Task: estimate the r2SCAN result for LaGe [No. 14] (NSP calculation).
Answer: V/N 27.6 Å³ per atom
When LaGe (Cmcm) is measured, the volume is 26.46 Å³/atom (diffraction).

Task: estimate the r2SCAN result for GaMo3N5 [No. 11].
Answer: V/N 10.9 Å³ per atom

Task: estimate the r2SCANh result for Li4IrO4 [No. 87].
Answer: V/N 10.4 Å³ per atom

Q: What does r2SCAN+rVV10 give for GaSiSb [No. 31]?
A: The V/N is 25.3 Å³ per atom.

Q: What does r2SCAN give for VCr3B8 [No. 166]?
A: The V/N is 7.9 Å³ per atom.

Q: What does r2SCAN+rVV10 give for Zr2SnO6 [No. 14]?
A: The V/N is 12.0 Å³ per atom.

Task: estimate the r2SCAN+U result for Li5Mn2O8 [Pm].
Answer: V/N 11.2 Å³ per atom

Q: What does r2SCAN give for CoPd2Se2 [No. 72]?
A: The V/N is 16.0 Å³ per atom.

Task: estimate the r2SCAN+U result for Ni5HfO4(BO3)2 [No. 62].
Answer: V/N 9.8 Å³ per atom
In experiments on it, the volume is 9.78 Å³/atom (diffraction).

Task: estimate the r2SCAN result for Y2RuO6 [No. 19].
Answer: V/N 12.8 Å³ per atom

Q: What does HSE06 give for KLaRe2O6 [No. 65]?
A: The V/N is 12.5 Å³ per atom.

Task: estimate the r2SCAN result for YNi2Au3 [No. 216].
Answer: V/N 16.5 Å³ per atom

Task: estimate the r2SCAN+rVV10 result for BiCuTiO4 [No. 99].
Answer: V/N 15.3 Å³ per atom

Task: estimate the r2SCAN result for GaNbO2 [P21/m].
Answer: V/N 14.9 Å³ per atom

Q: What does r2SCAN give for Cu2TaO3 [P2/c]?
A: The V/N is 13.3 Å³ per atom.

Task: estimate the r2SCAN+U result for CuCd3(O2)4 [No. 2].
Answer: V/N 11.7 Å³ per atom